Simulation summary

Task: estimate the DFT (PBEsol) result for AuFeNiPd<sub>3</sub> (Pmmm, no. 47) (superlattice, 1/1 stacking).
Answer: V/N 13.9 A^3/atom

Task: estimate the DFT (PBEsol) result for O<sub>2</sub>Sc<sub>4</sub>TiZr (P-3m1, no. 164) (superlattice, 2/2 stacking).
Answer: V/N 16.1 A^3/atom

Task: estimate the MACE-MPA-0 (machine-learned potential) result for Cl<sub>6</sub>CuInKRb (F-43m, no. 216) (superlattice, 1/1 stacking).
Answer: V/N 26.7 A^3/atom

Task: estimate the optPBE-vdW result for bismuth selenide iodide (P6<sub>3</sub>mc, no. 186).
Answer: V/N 36.6 A^3/atom
In the lab, BiSeI (Pnma) shows a volume of 32.34 Å³/atom (293 K, diffraction).

Task: estimate the DFT (PBEsol) result for V6PdPt (P-4m2) (2 + 2 superlattice).
Answer: V/N 13.4 A^3/atom

Q: What does PET-OMat-S (machine-learned potential) give for CoPdNi6Ge4 (P4mm) (2 + 2 superlattice)?
A: The V/N is 12.8 A^3/atom.

Task: estimate the DFT (PBEsol) result for Br2 F2 K1 Rb1 (Cmmm) (1 + 1 superlattice).
Answer: V/N 24.9 A^3/atom

Q: What does DFT (r2SCAN) give for AuSn (P6/mmm, no. 191) (superlattice, 4/4 stacking)?
A: The V/N is 23.1 A^3/atom.
In experiments on AuSn (P63/mmc), the volume is 22.35 Å³/atom (diffraction).

Q: What does HSEsol give for Pt<sub>2</sub>Si<sub>4</sub>TiZr (Amm2, no. 38) (superlattice, 1/1 stacking)?
A: The V/N is 15.5 A^3/atom.

Task: estimate the MACE-MPA-0 (machine-learned potential) result for CoLa<sub>2</sub>Ni (P-6m2, no. 187) (superlattice, 4/4 stacking).
Answer: V/N 22.9 A^3/atom

Task: estimate the DFT (LDA) result for CdSn<sub>2</sub>Te<sub>4</sub>Zn (P3m1, no. 156) (superlattice, 1/1 stacking).
Answer: V/N 32.6 A^3/atom

Q: What does PET-MAD-S 1.6 (machine-learned potential) give for Ag<sub>2</sub>AsPSe<sub>2</sub> (Pmn2<sub>1</sub>, no. 31) (superlattice, 2/2 stacking)?
A: The V/N is 24.3 A^3/atom.